First-principles data

crystal & space group & case & theory & remark & result & measured \\
\hline
GaAlAs2 & Cm & (010) surface, 10.1 Å film & GGA-PBE & - & E$_{vac}$ − E$_{VBM}$ 5.02 eV & - \\
wurtzite InP (10$\bar{1}$0) & - & 3.6 Å thick film & HSE06@PBE & - & calculated smallest direct gap 2.421 eV & InP (P63mc): band gap 1.42 eV (nanostructure, 300 K, photoluminescence) \\
wurtzite BeO & P6$_3$mc & - & GGA-PBE & - & low-frequency dielectric constant 7.3 & static permittivity 6.7 (at 1 GHz) \\
Co$_3$Cu$_2$AgSn$_2$ & Pmm2 & - & GGA-PBEsol & - & mean bond length at the Ag site for 12-fold coordination 2.744 Å & - \\
Ta$_6$SnPb & Pm$\bar{3}$ & neutral vacancy on the tin sublattice, periodic cell with 32 atoms & GGA-PBEsol & doubtful: the average over energy may be far from the value at the Fermi level itself, and can even change the other way & electronic DOS in a window of about ±0.4 eV centered on the Fermi energy 1.041 states/eV per atom & - \\
zinc-blende SnC & F-43m & - & GGA-PBE & - & average volume per atom 16.9 Å^3/atom & - \\
ordered Bi$_2$S$_{1.5}$Se$_{1.5}$ & Pm & silicon-on-bismuth substitution (site 7 of 8), 1/16 substitution & rVV10 & - & substitution energy 1.02 eV & - \\
ordered Sn$_{0.5}$Ge$_{0.5}$O$_2$ & Cmmm & - & PET-OMat-S (machine-learned potential) & - & average volume per atom 11.2 Å^3/atom & - \\
C & - & two-dimensional structure, +2% in-plane biaxial strain & GGA-PBEsol & - & cell length a 2.508 Å; separation of the outermost nuclei along the surface normal 0.000 Å & - \\
Au$_4$SnBi & R3 & - & GGA-PBE & - & cell length a 5.643 Å; unit cell dimension c 14.13 Å & - \\
ordered Ba$_{0.5}$Sr$_{0.5}$O$_2$ & Pmn2$_1$ & - & PBE+D3(BJ) & - & electron effective mass m* 1.10 m_0 & - \\
BiPd & P63/mmc & (11-20) surface, 6.4 Å film & GGA-PBEsol & - & surface energy γ 0.91 J m-2 & - \\